crystal	symmetry	system	functional	volume [Å³ per atom]	experiment
Co$_4$Ti$_3$Ge$_2$Si	P3m1	-	r2SCAN	13.3	-
Th$_7$Te$_{12}$	P$\bar{6}$	-	r2SCAN+rVV10	31.1	-
U$_2$PaSe$_3$S$_3$	P$\bar{6}$2m	-	r2SCAN	22.2	-
CCTO (Ti$_4$Cu$_3$CaO$_{12}$)	-	-	r2SCAN	10.1	volume = 10.01 Å³/atom (diffraction)
B2CS	P-4m2	-	r2SCAN	8.8	-
CsNp2Se6	C2/m	-	r2SCAN+rVV10	30.9	-
Rb2PbO3	Cmc21	-	r2SCAN	20.4	volume = 20.34 Å³/atom (diffraction)
Mn$_3$Ni$_2$O$_8$	C2/m	-	HSE06	9.9	-
TlFr$_4$IBr$_4$	Cmcm	-	r2SCAN+rVV10	40.5	-
InNi$_4$Mn	F$\bar{4}$3m	-	r2SCAN	12.7	-
ordered Mg$_{0.25}$Hg$_{0.75}$Se	R3m	-	r2SCAN+rVV10	28.2	-
guanajuatite (Bi$_2$Se$_3$)	-	-	r2SCAN+D4	28.8	volume = 28.11 Å³/atom (diffraction)
ZnSiO$_3$	Cc	non-spin-polarized	r2SCAN	13.3	ZnSiO3 (C2/c): volume = 11.05 Å³/atom (diffraction)
La$_2$BaO$_4$	P6$_3$/mmc	-	r2SCAN	17.8	-
InOCl	Pmmn	-	r2SCAN+rVV10	19.4	-
PtSiS	Pc	-	r2SCANh	16.4	-
Ca$_2$SrAsN	Pnma	-	r2SCAN	23.0	-
CsCrICl2	Cmcm	-	r2SCAN+rVV10	32.4	-
Fe$_3$Ge	Pm$\bar{3}$n	-	PBE	12.3	Fe3Ge (P63/mmc): volume = 12.21 Å³/atom (diffraction)
VLi$_2$O$_2$F	P$\bar{3}$m1	-	r2SCAN+U	8.7	-
BiPbRh$_4$Sb$_2$	Pm	non-spin-polarized	r2SCAN	19.7	-
VNiAc$_2$O$_6$	C2/m	-	r2SCAN	12.3	-
RhCaSi	P4/nmm	-	r2SCAN	19.6	-
HgIBr	Pc	-	r2SCAN+D4	36.8	-
Bi$_2$Ca$_2$Ba	P$\bar{3}$m1	-	r2SCANh	40.8	-
Co$_8$O$_9$	P$\bar{3}$1m	-	r2SCAN+U	9.9	-
Hg$_3$Rb$_2$Te$_4$	Ibam	-	r2SCAN+rVV10	36.5	-
MnCuRb$_2$Br$_6$	P4/mnc	-	r2SCAN+U+rVV10	28.8	-
Sn$_6$FeZnO$_8$	F$\bar{4}$3m	-	r2SCAN+rVV10	15.0	-
Ta$_3$CP	P6$_3$mc	-	r2SCAN	14.5	-
PdAuPb	Pnma	-	r2SCAN	19.7	-
Zn$_3$Au$_2$Ir	Amm2	-	r2SCAN	15.0	-